Computed values

HSE predicts that a neutral Ga-on-Co antisite in CrCo2GaC (P4/mmm) (30-atom cell, from the pure elements) (remark: doubtful: it includes the strain energy of another functional's geometry) has a formation energy E_f of 2.28 eV. WC gives Al5Co2 (P63/mmc) a density of states within about 0.4 eV of the Fermi energy of 0.282 states/eV per atom. HSE03 predicts that ZnRb2Ge (Cmcm) has a calculated Eg of 0.66 eV. r²SCAN+rVV10 gives InRh8 (I4/mmm) (remark: doubtful: it includes the strain energy of another functional's geometry) a formation energy of -0.04 eV per atom. r²SCAN+rVV10 predicts that PbPdF6 (11-20) (R-3m) (7.3 Å slab) has a γ_surf of 0.33 J m-2. HISS predicts that Mo4WNb2 (Fmm2) has a density of states within about 0.4 eV of the Fermi energy of 0.418 states/eV per atom. optB86b-vdW predicts that an atomically thin sheet of CuAsSe2 (Pnma) (1L) (remark: doubtful: it includes the strain energy of another functional's geometry) has a formation energy of 0.04 eV per atom. r²SCAN+D3(BJ) gives Sn3Ti2S4Se6 (Cm) a calculated Eg of 0.49 eV. GGA-PBEsol gives neutral Ru on the Hf site (RuHf) (13-fold site) in In2RuHf6 (P-62m) (supercell of 27 atoms) a density of states within about 0.4 eV of the Fermi energy of 0.936 states/eV per atom. GGA-PBEsol predicts that Ca2BiF (P21/c) has a formation energy of -2.04 eV per atom. LDA predicts that S substituting for N (site 1 of 3) in SrMg2CrN4 (Pmn21) (1 in 16) has a calculated energy separation between the highest filled and lowest empty states of 0.000 eV. optB86b-vdW gives ZrMgN2 (001) (Pnma) (11.1 Å slab) an IP of 3.82 eV. v2-sregTM predicts that Al7Ni4Co3 (P4mm) (remark: doubtful: a missing or small moment may come from starting with too little spin, or none) has a density of states within about 0.4 eV of the Fermi energy of 0.489 states/eV per atom. r²SCANh gives a S atom occupying a Se lattice site (SSe) (next to 3 Ba, 2 Ca and 1 Sr) in CaSrBa2Se4 (P2/m) (1 out of 24) a calculated largest spacing between adjacent energy levels near the Fermi level of 2.899 eV and a calculated energy separation between the highest filled and lowest empty states of 2.899 eV. PET-MAD-S 1.6 (machine-learned potential) predicts that Sc4AsTe3 (I4/mmm) has a lowest zone-centre optic mode frequency (negative when imaginary) of 50.26 cm^-1. r²SCAN predicts that TiNi4Cu3 (Fmmm) has a density of states within about 0.4 eV of the Fermi energy of 0.618 states/eV per atom. mBJ predicts that Pb6Se5S (P-62m) has a conduction-band effective mass of 0.11 m_0. HSE predicts that the (10-11) facet of ecandrewsite (zinc metatitanate) (8.4 Å slab) has a CBM depth below vacuum of 3.15 eV. GGA-PBEsol predicts that Sr2TiO3F2 (P4/nmm) has a calculated Eg of 2.31 eV. Measurements on Sr2TiO3F2 (P4/nmm) find a band gap of 3.36 eV (powder, 295 K, diffuse reflectance). TASK gives Al3In2P2As3 (Imm2) a harmonic mean of the directional hole effective masses of 0.317 m_0. GGA-PBEsol predicts that the (001) surface of Au2Al (I41/amd) (11.4 Å film) has an electron work function of 4.70 eV. r²SCAN+D3(BJ) gives TiNb2C3 (010) (C2/m) (14.0 Å slab) an electron work function of 3.72 eV. r²SCAN gives a P atom occupying a S lattice site (PS) in a sheet of CoTeS (1 out of 12) (remark: doubtful) an electron work function of 4.56 eV. r²SCAN gives AlZn2Ba (11-20) (R3m) (6.5 Å slab) a γ_surf of 0.67 J m-2. r²SCAN predicts that a neutral S vacancy (next to 3 Cd and 1 Hg) in BeCdHgS3 (P3m1) (24-atom cell) has a calculated largest spacing between adjacent energy levels near the Fermi level of 1.543 eV and a calculated energy separation between the highest filled and lowest empty states of 1.543 eV. HSE predicts that ZnPdF6 (11-20) (R-3) (12.5 Å slab) has an IP of 10.26 eV. GGA-PBEsol predicts that a neutral interstitial H atom (H_i) in SnGe4Si9 (R3m) (supercell of 42 atoms) has a density of states within about 0.4 eV of the Fermi energy of 0.095 states/eV per atom. GGA-PBEsol predicts that Sn4Ni (P4/nbm) has a density of states within about 0.2 eV of the Fermi energy of 0.509 states/eV per atom. r²SCAN predicts that a (001) film of Ta2Pt4Ni3 (about 8 Å thick (on the ordered crystal's own axes), with Pd for the outermost Ni) has a density of states within about 0.2 eV of the Fermi energy of 0.833 states/eV per atom. optB88-vdW gives ZnCaSbH (11-20) (R-3m) (10.8 Å slab) a CBM depth below vacuum of 3.04 eV. GLLB-SC predicts that an atomically thin sheet of Hf2S3Se (Pm) (1L) has a harmonic mean of the directional hole effective masses of 0.265 m_0. r²SCAN+D3(BJ) predicts that a neutral Cu vacancy defect (VCu) in Al4InCuO8 (F-43m) (supercell of 56 atoms) has a net magnetic moment of the simulation cell (spin only) of 1 μB and a maximum spin magnetic moment on a single atom of 0.275 μB.